DFT results

With r²SCAN, we obtain for Ni10H in P4/m a volume per atom of 9.8 Å3/atom.

Calculations on Rb2NaScSb2 in P-4m2 with r²SCAN yield a volume per atom of 36.1 Å3/atom.

With HSEsol, we obtain for Ba5Ta4S15 in R-3m a volume per atom of 23.5 Å3/atom.

With r²SCAN, we obtain for NiMn2FeO6 in P1 a volume per atom of 9.6 Å3/atom.

Calculations on sodium metagermanate in Cmc2_1 with r2SCAN+U yield a volume per atom of 13.8 Å3/atom. Measurements on it find a volume of 13.83 Å³/atom (diffraction).

With GGA-PBE, we obtain for LaIr3B2 in P6/mmm a volume per atom of 14.1 Å3/atom. As measured, it has a volume of 13.82 Å³/atom (diffraction).

Calculations on K2Nb2O5S in P4mm with r2SCAN+rVV10 yield a volume per atom of 15.8 Å3/atom.

Calculations on Cs2HgSnO4 in I-4 with r2SCAN+rVV10 yield a volume per atom of 20.8 Å3/atom.

With r²SCAN, we obtain for AuIn2 in Fmm2 a volume per atom of 25.2 Å3/atom. When AuIn2 (Fm-3m) is measured, the volume is 22.91 Å³/atom (diffraction).

With r²SCAN, we obtain for lithium cadmium borate in P-6 a volume per atom of 10.8 Å3/atom. As measured, LiCdBO3 (P-6) has a volume of 10.88 Å³/atom (diffraction).

With HSE, we obtain for iridium(VI) fluoride in R-3 a volume per atom of 19.5 Å3/atom. In the lab, IrF6 (Pnma) shows a volume of 14.22 Å³/atom (diffraction).

Calculations on TiFe2Ge2 in I4/mmm with r²SCAN yield a volume per atom of 14.5 Å3/atom.

Calculations on Ag2SrSiS4 in I-42m with r²SCAN yield a volume per atom of 22.0 Å3/atom.

Calculations on mercury difluoride in I-4m2 with r²SCAN yield a volume per atom of 15.2 Å3/atom. When HgF2 (Fm-3m) is measured, the volume is 14.17 Å³/atom (diffraction).

Calculations on RbCaSb in P4/nmm with HSE yield a volume per atom of 41.3 Å3/atom.

With rev-vdW-DF2, we obtain for GeSbSe3 in R-3 a volume per atom of 26.8 Å3/atom.

With r²SCAN, we obtain for Y6OsCdZn in Immm a volume per atom of 27.0 Å3/atom.

With r²SCAN, we obtain for LiRhAs in Pnma a volume per atom of 15.4 Å3/atom.

With r²SCAN, we obtain for ordered Sr0.5Ca0.5SiN2 in C2 a volume per atom of 12.6 Å3/atom.

Calculations on NiP in Fm-3m with GGA-PBE yield a volume per atom of 16.3 Å3/atom. In the lab, NiP (Pbca) shows a volume of 12.72 Å³/atom (diffraction).

Calculations on NaFeF6 in R-3 with r2SCAN+U yield a volume per atom of 13.1 Å3/atom.

Calculations on Cs3CoO3(O3) in Ima2 with r2SCAN+U yield a volume per atom of 25.7 Å3/atom.

Calculations on Mg3AlN3 in P2/m with r²SCAN yield a volume per atom of 11.8 Å3/atom.

With r2SCAN+rVV10, we obtain for BiPtBr in P213 a volume per atom of 25.4 Å3/atom.